crystal	symmetry	theory	remark	result	expt.
MnMg3O4	I4/mmm	r²SCAN+U	-	magnetic moment per atom 0.00 μ_B/atom	-
powellite (MoCaO4)	-	DD-RSH-CAM with spin-orbit coupling	-	offset of the lowest direct gap above the band gap calculated with DD-RSH-CAM 0.00 eV	-
Sc5AsTe5	Cm	r2SCAN	-	formation enthalpy -1.43 eV atom⁻¹	-
andalusite-type Al2GeO5	-	r2SCAN	-	magnetic moment per atom 0.00 μ_B/atom	-
Ni2TeO3Cl2	P2_1/m	r²SCAN+U+rVV10	-	magnetic moment per atom 0.00 μ_B/atom	-
Bi4PbIn4(1 1 0) surface	I4/m	r2SCAN	on (110), C nearest to Bi, O to In	r2SCAN final-state (FS) energy of CO2 split into neighbouring adsorbates 0.95 eV	-
V2Lu2O7	P-1	r²SCAN+U	-	magnetic moment per atom 0.18 μ_B/atom	V2Lu2O7 (Fd-3m): net moment = 0.176 μB/atom (at 5 K, by magnetisation measurements, on a polycrystal)
LaSi2P6(0 0 1) surface	Cmc2_1	r2SCAN	may be polar	surface energy per unit area 0.83 J/m2	-